Computed values

| Compound | Symmetry | Case | experiment | Method | Remark | Result |
|---|---|---|---|---|---|---|
| HfCrRuAl | F-43m, No. 216 | (110) slab, 11.0 Å thick film | - | DFT-PBEsol | - | net magnetic moment μ 0.74 μB per atom |
| FrKCl2 | R-3m, No. 166 | (11-20) slab, 9.3 Å thick film | - | HSE12s+SOC | - | electron affinity χ 1.32 eV |
| Sr2SbBr | - | (001) film, about 10 Å thick ({100} on the underlying cubic axes) | - | DFT-PBEsol | - | ionization energy 3.80 eV |
| Sc3Pd2Zn3 | P-62m | neutral Sc vacancy, 24-atom cell, from the pure elements | - | DFT-PBEsol | - | E_f 2.59 eV |
| TiAl7 | C2/m, No. 12 | - | - | MVS | - | DOS near EF (about ±0.4 eV) 0.446 states/eV per atom |
| Zr3IrN | Cmcm, No. 63 | v_N^{0}, relative to the pure elements, supercell of 30 atoms | - | MS0 | doubtful: it includes the strain energy of another functional's geometry | E_f 4.00 eV |
| RbAg3Te2 | P-3m1, No. 164 | H_i^{0}, cell size N_atoms = 36 | - | DD-RSH-CAM | doubtful | calculated largest eigenvalue gap in the neighborhood of the Fermi level 1.615 eV |
| Ti8C4O3 | C2/m, No. 12 | S_C (site 3 of 3), site fraction 1/8 | - | r²SCAN+SOC | - | DOS near EF (about ±0.4 eV) 0.449 states/eV per atom |
| Co2In3AgCu4 | Amm2, No. 38 | - | - | DFT-PBEsol | - | E_f 0.20 eV/atom |
| Ag2MnSbSe4 | Pmn2_1, No. 31 | Bi_Se (site 1 of 3), doped with 6.25% bismuth | - | DFT (LDA) | - | DOS near EF (about ±0.4 eV) 0.332 states/eV per atom; spin polarisation near the Fermi level 47.82 %; net spin magnetisation per cell 15.35 Bohr magnetons; maximum spin magnetic moment on a single atom 4.079 Bohr magnetons |
| Cs3K2AuAs2 | R-3m, No. 166 | - | - | hybrid DFT (HSE06) | - | calculated largest eigenvalue gap in the neighborhood of the Fermi level 1.478 eV; calculated energy gap between occupied and unoccupied states 1.478 eV |
| Sc4BiTe2Se | P2/m | - | - | DFT (r2SCAN) | - | DOS near EF (about ±0.4 eV) 0.576 states/eV per atom |
| PtPd2Te4Se2 | Cm, No. 8 | S_Se (next to 3 Pd), site fraction 1/6 | - | DFT-PBEsol | - | energy of substitution 0.20 eV |
| ordered Sn0.125Ge0.75Si0.125 | R3, No. 146 | - | - | optB88-vdW | - | DOS near EF (about ±0.4 eV) 0.225 states/eV per atom |
| CrGaSe3 | Cmc2_1, No. 36 | - | CrGaSe3 (Pnma): volume = 23.41 Å³/atom (diffraction) | rev-vdW-DF2 | - | mean atomic volume 22.3 Å3/atom |
| K3TaNb2O9 | Pm | N substituting for O (site 3 of 9), 1 in 18 | - | DFT (r2SCAN) | - | calculated largest eigenvalue gap in the neighborhood of the Fermi level 0.410 eV; calculated energy gap between occupied and unoccupied states 0.410 eV |
| Cd4HgSeTe4 | Cm, No. 8 | - | - | TM | - | calculated bandgap 0.24 eV |
| HgZn7S4Te4 | P3m1, No. 156 | As_Te (site 4 of 4), site fraction 1/12 | - | MS-B86bl | doubtful | net spin magnetisation per cell 0.252 Bohr magnetons; maximum spin magnetic moment on a single atom 0.043 Bohr magnetons |
| VSnPtS6 | Cm, No. 8 | - | - | HSE06+D3(BJ) | - | DOS near EF (about ±0.2 eV) 0.090 states/eV per atom; spin polarisation near the Fermi level 47.01 %; maximum spin magnetic moment on a single atom 1.246 Bohr magnetons |
| Cr3MnO8 | Cm | - | - | r²SCAN+rVV10 | - | E_f -2.07 eV/atom |
| Pd5HgP | P4/mmm, No. 123 | Au_Hg, site fraction 1/4 | - | DFT (r2SCAN) | - | lattice parameter a 3.942 Å; lattice constant c 7.013 Å; ⟨d⟩ from the doped site to its 12 NNs 2.844 Å; relative variation of the volume per atom -0.529 % |
| Cd5Zn5S8Se2 | Cm, No. 8 | v_Zn^{0} (site 4 of 5), cell size N_atoms = 40 | - | DFT (r2SCAN) | doubtful: the moment doesn't fit the electron count, so bands are partly filled on this k-mesh | calculated largest eigenvalue gap in the neighborhood of the Fermi level 1.577 eV; calculated energy gap between occupied and unoccupied states 0.000 eV |
| ZrCoGe | Pnma | (001) surface, 10.7 Å film | - | SOGGA | - | DOS near EF (about ±0.2 eV) 0.931 states/eV per atom |
| Ti2TaSi6 | C222, No. 21 | Ta_Ti^{0}, cell size N_atoms = 36 | - | HISS | - | DOS near EF (about ±0.4 eV) 0.208 states/eV per atom |
| MoNi2Si3 | Pmc2_1, No. 26 | v_Ni^{0} (next to 3 Mo, 2 Ni and 5 Si), relative to the pure elements, supercell of 24 atoms | - | hybrid DFT (HSE06) | doubtful: it includes the strain energy of another functional's geometry | E_f 2.28 eV |
| La6AgIn5 | - | slab cut parallel to the (010) plane, approximately 8 Å thick, {110} in cubic notation | - | DFT-PBEsol | - | DOS near EF (about ±0.2 eV) 1.249 states/eV per atom |
| KSe | P-62m, No. 189 | v_K^{0} (site 1 of 2), cell size N_atoms = 36 | - | hybrid DFT (HSE06) | doubtful | net spin magnetisation per cell 1 Bohr magnetons |
| TiNb3C3 | R3m, No. 160 | - | - | HSEsol | - | calculated bandgap 0.00 eV |
| Dion–Jacobson layered perovskite CsBa2Nb3O10 | - | v_Ba^{0}, relative to the pure elements, supercell of 32 atoms | - | MACE-MPA-0 (machine-learned potential) | - | E_f 7.59 eV |
| BaCoP2O7 | P-1, No. 2 | N_O (site 2 of 7), doped with 7.14% nitrogen | - | DFT (r2SCAN) | - | net spin magnetisation per cell 7 Bohr magnetons; maximum spin magnetic moment on a single atom 2.772 Bohr magnetons |
| RhPt2Al3 | P4/mmm, No. 123 | - | - | optB86b-vdW | - | calculated bandgap 0.00 eV |
| Sc2ZrIn | I4/mmm, No. 139 | (100) slab, 8.8 Å thick film | - | DFT (r2SCAN) | - | workfunction 3.46 eV |